Computed values

According to SevenNet-l3i5 (machine-learned potential), Ba2Ag2S2Se (C2/m) (+1.5% biaxial strain in the (001) plane) (remark: without LO-TO splitting) has a maximum zone-center phonon frequency (no LO-TO splitting) of 196 1/cm.
At the PBEsol+D3 level, MgZn2SSe2 (I-4m2) (under biaxial strain of +3% in the (100) plane, other dimensions fixed) shows a calculated minimum direct band gap of 1.427 eV.
According to LDA, CdInGaTe4 (I-4) has a calculated band gap Eg of 0.82 eV.
At the PBEsol level, CsBaGaCl6 (P312) shows a calculated minimum direct band gap of 3.575 eV.
At the HSE06+D3 level, Hf2PtS6 (P-3m1) (remark: without LO-TO splitting) shows a maximum zone-center phonon frequency (no LO-TO splitting) of 352 1/cm.
According to r²SCAN, NiAg2Si (I4/mmm) has a ρ of 8.698 g/cm³, an average nearest-neighbour interatomic distance of 2.667 angstrom, a cell length a of 3.772 angstrom, a unit cell dimension c of 8.118 angstrom and an avg. NN distance at the Ag site (12 neighbors) of 2.736 angstrom.
At the r²SCAN level, Hf2Si (I4/mcm) (+1% uniaxial strain along [110]) shows a DOS near EF (about ±0.2 eV) of 0.337 states/eV per atom, a total energy per atom referenced to zero strain of 1.364 meV/atom and a σ (uniaxial, tension positive) of 2.372 GPa.
At the r²SCAN level, NaMg4PAs2 (P4/mmm) shows a V/N of 23.5 Å3/atom.
According to BLYP, Al3BAs3Sb (P3m1) (with the lattice vectors of Al3BP3Sb) has a calculated band gap Eg of 0.00 eV.
According to PBEsol, CdHg3Se2STe (Cm) has a frequency of the lowest Γ-point optical mode (negative values denote imaginary frequencies) of 13.01 1/cm.
According to r²SCAN, Zr2RhP (Amm2) has a ΔEf of -1.15 eV atom⁻¹.
At the PBEsol level, MgHgTe2 (P-4m2) (-1% (001) biaxial strain) shows a calculated minimum direct band gap of 0.592 eV.
According to r2SCAN+D3(BJ), Hg2Te2Se3S (Cm) has a frequency of the lowest Γ-point optical mode (negative values denote imaginary frequencies) of -44.85 1/cm.
At the HISS level, Sr3Zn2O5 (Immm) shows a calculated band gap Eg of 2.17 eV.
According to MACE-MPA-0 (machine-learned potential), Pd3AgCu2 (P-3m1) has a compression modulus of 136 GPa.
At the r²SCAN level, open-framework Si (Si24) (sheared by +1.12% between the [010] and [001] axes) shows a calculated band gap Eg of 0.69 eV. When unstrained Si (Cmcm) is measured, the band gap is 1.29 eV (powder, optical absorption edge).